First-principles data

We ran HISS on tetragonal HfPtAg$_2$ in I4/mmm, #139 and found that its density of states within about 0.2 eV of the Fermi level is 0.264 states/eV per atom and its mean Fermi velocity is 6.855 10⁵ m/s.

Experiment gives unstrained Mn2AlB2 (Cmmm) an ordered moment of 0.71 μB (for Mn, 1.6 K, neutron powder diffraction). When manganese aluminum boride MAB phase (uniaxially strained by +1% along [100]) is calculated with DFT-LDA, the density of states within about 0.2 eV of the Fermi level is 0.654 states/eV per atom, the spin polarisation near the Fermi level is 18.46 % and the largest spin moment on one atom is 0.301 μB.

When tetragonal LaMg$_2$Cu$_2$ in I4/mmm, #139 is calculated with MS1 (remark: doubtful: the cell isn't fully relaxed), the density of states within about 0.2 eV of the Fermi level is 0.640 states/eV per atom.

When tetragonal SmOsGe$_3$ in I4mm, #107 (cell parameters taken from LaOsGe$_3$) is calculated with optB88-vdW+U, the density of states within about 0.2 eV of the Fermi level is 0.948 states/eV per atom, the spin polarisation near the Fermi level is 48.98 % and the largest spin moment on one atom is 5.623 μB.

When 1T-TaSe2 in P-3m1 (-1.6% uniaxial strain along [11-20]) is calculated with r2SCAN+D3(BJ), the density of states within about 0.2 eV of the Fermi level is 0.490 states/eV per atom, the mean Fermi velocity is 5.489 10⁵ m/s, the energy relative to the unstrained cell is 2.482 meV/atom and the uniaxial stress, positive in tension is -2.325 GPa.

When tetragonal Zr$_5$Ni$_3$ in P4/mmm, #123 is calculated with HSE06 hybrid DFT, the density of states within about 0.2 eV of the Fermi level is 0.714 states/eV per atom.

When tetragonal SrZn$_2$P$_4$ in I4/mmm, #139 is calculated with GGA-PBEsol, the density of states within about 0.2 eV of the Fermi level is 0.269 states/eV per atom, the elastic constant C11 is 127.7 GPa, the elastic constant C12 is 31.57 GPa, the elastic constant C13 is 56.71 GPa, the elastic constant C33 is 91.86 GPa and the elastic constant C44 is -2.66 GPa.

We ran rev-vdW-DF2 on tetragonal ScPtPd$_2$ in P4/mmm, #123 and found that its density of states within about 0.2 eV of the Fermi level is 0.759 states/eV per atom and its mean Fermi velocity is 3.576 10⁵ m/s.

When cubic InPd$_2$Cu in Fm$\bar{3}$m, #225 is calculated with TPSS, the density of states within about 0.2 eV of the Fermi level is 0.409 states/eV per atom and the mean Fermi velocity is 7.997 10⁵ m/s.

We ran DFT-LDA on trigonal Zr$_4$Si$_2$CN in P$\bar{3}$m1, #164 (-1.5% equibiaxial strain in (0001)) and found that its density of states within about 0.2 eV of the Fermi level is 0.331 states/eV per atom, its energy relative to the unstrained cell is 6.015 meV/atom and its mean in-plane stress, positive in tension is -4.367 GPa.

We ran PBEsol+D3(BJ) on tetragonal BaAl$_4$Ge$_2$Si in P4/mmm, #123 and found that its density of states within about 0.2 eV of the Fermi level is 0.384 states/eV per atom.

When ZnLaPt in P4/nmm is calculated with GGA-PBEsol, the density of states within about 0.2 eV of the Fermi level is 0.615 states/eV per atom, the Drude plasma energy (mean over directions) is 4.532 eV, the Drude plasma energy (in the basal plane) is 5.192 eV, the Drude plasma energy (along c) is 2.773 eV, the resistivity times mean free path, ρλ (mean over directions) is 13.17 10⁻¹⁶ Ω m² and the resistivity times mean free path, ρλ (in the basal plane) is 10.14 10⁻¹⁶ Ω m².